At the TM level, IrPb2 in No. 12 shows a density of states within about 0.2 eV of the Fermi energy of 0.534 states/eV per atom.
According to r2SCAN meta-GGA, Na2SnBrI3 in No. 107 (at 3 GPa) (remark: doubtful: the k-mesh, or the interpolation on it, may be too coarse) has a calculated direct band gap of 0.604 eV.
At the r2SCAN+rVV10 level, LuCr2AlO6 in No. 146 (remark: doubtful) shows an electron effective mass m* of 1.95 m₀.
According to HSE06 hybrid DFT, Sc2Bi2TeSe in No. 99 (+2% (100) biaxial strain, out-of-plane dimension fixed) has a strain energy of 8.718 meV atom⁻¹ and an avg. in-plane stress (+ = tension) of 2.526 GPa.
According to r2SCAN meta-GGA, RhPt8 in No. 139 has an atomic volume of 15.1 A^3/atom.
According to CHGNet 0.3.0 (machine-learned potential), Np in No. 229 has an atomic volume of 17.8 A^3/atom. As measured, Np (Pnma) has a volume of 19.22 Å³/atom (diffraction).
At the optPBE-vdW level, MnFeSn in No. 62 shows a net magnetization of 1.62 μB/atom.
At the BEEF-vdW level, Ta5Rh in No. 65 shows an atomic volume of 17.5 A^3/atom.
At the HSE06+BSE level, AsF3 in No. 173 (at 4 GPa) shows a ground-state direct-exciton binding energy of 1.546 eV, an energy of the lowest optically active exciton of 5.697 eV and a 589 nm refractive index with excitonic contributions included of 1.734.
At the optPBE-vdW level, Ta6Al7 in No. 166 shows an atomic volume of 16.4 A^3/atom.
At the r2SCAN+D4 level, C8H12S4 in No. 2 (at 4.5 GPa) shows a harmonic mean of the directional hole effective masses of 1.992 m₀.
According to v2-sregTM, Hf2ZrO in No. 9 (+1% (001) biaxial strain, out-of-plane dimension fixed) has a density of states within about 0.2 eV of the Fermi energy of 0.342 states/eV per atom.
According to rev-vdW-DF2, EuOBr in No. 129 has a unit cell dimension a of 3.937 Å, a unit-cell parameter c of 7.844 Å, a ρ of 6.771 g cm⁻³, an average nearest-neighbor distance ⟨d_NN⟩ of 2.597 Å, a shortest Eu nearest-neighbour distance of 2.301 Å and a maximum first-shell Eu–neighbour separation r_max of 2.301 Å. Experiment gives EuOBr (P4/nmm) a = 3.908, c = 7.973 Å and a density of 6.67 g/cm³.
At the DFT-LDA level, HfPtSSe3 in No. 8 (remark: doubtful: it includes the strain energy of another functional's geometry) shows a formation energy from the elements of -0.88 eV atom⁻¹.
According to OFR2, Co4ZnSi3 in No. 146 has a net magnetization of 0.26 μB/atom.
According to PET-OMat-S (machine-learned potential), InGa6N4Sb3 in Cm has a minimum optical phonon frequency ω_min at the Γ point (imaginary modes negative) of -34.18 1/cm.
At the r2SCAN+D3(BJ) level, As10Te3 in No. 166 (at 1.5 GPa) shows a unit cell dimension a of 3.848 Å, a unit-cell parameter c of 69.61 Å, a ρ of 6.317 g cm⁻³, an average nearest-neighbor distance ⟨d_NN⟩ of 2.643 Å, a shortest Te nearest-neighbour distance of 2.768 Å and a maximum first-shell Te–neighbour separation r_max of 2.926 Å.
According to MS1, Co4CuAl3 in No. 99 has a density of states within about 0.2 eV of the Fermi energy of 0.340 states/eV per atom, a spin polarisation in the vicinity of the Fermi level of -3.89 % and a maximum local spin moment of 1.940 μ_B.
At the PBEsol+DMFT level, La2CrAlO6 in P4/mmm (remark: not the ground state) shows a highest long-lived on-site d-electron moment in the paramagnetic (PM) phase of 2.843 μ_B and a largest instantaneous d-shell magnetic moment of 2.997 μ_B.
According to MACE-MPA-0 (machine-learned potential), Sr3AsClBr2 in No. 123 has a minimum optical phonon frequency ω_min at the Γ point (imaginary modes negative) of 34.18 1/cm.
At the HSE06 hybrid DFT level, NaBa2Sr2B3N6 in No. 69 (in the NaSr2Pb2B3N6 lattice) shows a calculated direct band gap of 3.674 eV and a harmonic mean of the directional hole effective masses of 0.696 m₀.
At the CHGNet 0.3.0 (machine-learned potential) level, CrNi5C2N2 in No. 8 (at 6 GPa) shows an atomic volume of 8.7 A^3/atom.
At the SCAN level, SrTaNO2 in No. 99 shows a harmonic mean of the directional hole effective masses of 0.549 m₀.
At the r2SCAN meta-GGA level, HfAgGe2 in P4/nmm shows an atomic volume of 17.7 A^3/atom.